{"formula": "HfTiCN", "sg": "R3m", "xc": "r2SCAN+rVV10", "bulk modulus K [GPa]": 269}
{"formula": "(10-10) Zr₆FeTe₂ surface", "sg": "P-62m", "xc": "DFT (r2SCAN)", "meta-GGA (r2SCAN) adsorption energy for *F [eV]": -2.983}
{"formula": "NdGaO₃", "sg": "Pnma", "xc": "DFT (r2SCAN)", "electronic part of the relative permittivity at the r²SCAN level": 4.46, "experiment": "electronic permittivity 4.08 (along b, 295 K, infrared generalized ellipsometry)"}
{"formula": "(100) TiNb₅C₄ surface", "sg": "C2/m", "xc": "the study of adsorption in HSE06+D4 (starting from r2SCAN's structures)", "adsorption energy of hydrogen from HSE06 with the D4 dispersion correction [eV]": -1.32, "adsorption energy of nitrogen from HSE06 with the D4 dispersion correction [eV]": -4.53, "E_ads(H) − E_ads(N) (HSE06+D4) [eV]": 3.21}
{"formula": "Zn₂InPN₄", "sg": "Pmn2₁", "xc": "HSE06 with spin-orbit coupling", "difference between the direct and fundamental band gaps (HSE06+SOC) [eV]": 0.02, "HSE06 energy gap without minus with spin-orbit interaction [eV]": 0.00}
{"formula": "AgTa3O8", "sg": "Ibam", "xc": "DD-RSH-CAM with spin-orbit coupling", "computed E_gap [eV]": 4.6}
{"formula": "Gd₇YV₈F₄₈", "sg": "Fm-3m", "xc": "r2SCAN+U", "remark": "the magnetic order is undecided", "magnetization M [Bohr magnetons per atom]": 0.5}
{"formula": "(001) Ta₂NbRu₃ surface", "sg": "Pmma", "xc": "DFT (r2SCAN)", "specific surface energy [J/m^2]": 2.3}
{"formula": "Ba₂₄RuV₇O₄₀", "sg": "I-4m2", "xc": "r2SCAN+U", "volumetric mass density [g/cm3]": 5.77}
{"formula": "NaDyO2", "sg": "C2/c", "xc": "DFT (r2SCAN)", "volume [Å^3/atom]": 14}
{"formula": "Zr₆RuSb₂", "sg": "P-62m", "xc": "DFT (r2SCAN)", "volumetric mass density [g/cm3]": 7.56, "energy relative to competing phases [meV/atom]": 7, "cohesive energy [eV/atom]": 5.72, "electronic density of states at the Fermi level N(EF) [per eV per atom]": 0.96}
{"formula": "InGaAsP", "sg": "R3m", "xc": "r2SCAN+rVV10", "energy relative to competing phases [meV/atom]": 43, "cohesive energy [eV/atom]": 3.47}
{"formula": "(01-12) Ta₃MnFe₈ surface", "sg": "R3m", "xc": "DFT (r2SCAN)", "specific surface energy [J/m^2]": 2.8}
{"formula": "Zn₄Te₃Se", "sg": "P-43m", "xc": "an optimally tuned hybrid (PBE-based, with a spin-orbit correction)", "computed Eg^dir − Eg (optimally tuned hybrid) [eV]": 0.00}
{"formula": "MgHg", "sg": "Pm-3m", "xc": "r2SCAN+rVV10", "enthalpy of formation [eV/atom]": -0.2, "experiment": "formation enthalpy -56.3 kJ/mol for MgHg (298 K, Knudsen effusion mass spectrometry)"}
{"formula": "Mg₂SnS₄", "sg": "Pnma", "xc": "DFT (r2SCAN)", "computed E_gap [eV]": 2.7, "experiment": "band gap 2.05 eV (orthorhombic, approximate)"}
{"formula": "SrDyCuSe₃", "sg": "Pnma", "xc": "HSE06 with spin-orbit coupling where it matters, averaged at 300 K, over all directions", "remark": "without spin-orbit coupling", "average effective mass of holes with the HSE06 hybrid functional [m0]": 0.80}
{"formula": "K₂AlF₅", "sg": "P4/mmm", "xc": "DFT (r2SCAN)", "enthalpy of formation [eV/atom]": -3.5}
{"formula": "LiAgIn2Te4", "sg": "I-4", "case": "(100) surface", "xc": "r2SCAN+rVV10", "specific surface energy [J/m^2]": 0.5}
{"formula": "La₄As₃", "sg": "I-43d", "xc": "r2SCAN+rVV10", "magnetization M [Bohr magnetons per atom]": 0.0}
{"formula": "Ra₄TiAs₄", "sg": "P-43n", "xc": "r2SCAN+rVV10", "enthalpy of formation [eV/atom]": -1.2}
{"formula": "V₂O₃", "sg": "Ibca", "case": "neutral missing vanadium atom", "xc": "r2SCAN+U", "ΔM_tot per vacancy [μB]": 1}
{"formula": "(103) YIrGe₂ surface", "sg": "Immm", "xc": "RPBE", "non-dissociative H₂O adsorption energy with the RPBE functional [eV]": -0.70}
{"formula": "ZnSb2O6", "sg": "P42/mnm", "xc": "DFT (r2SCAN)", "remark": "no self-trapped carrier was found", "self-trapping energy EST for electrons [eV]": 0.00, "small electron polaron binding energy on a metal or metalloid site [eV]": 0.00}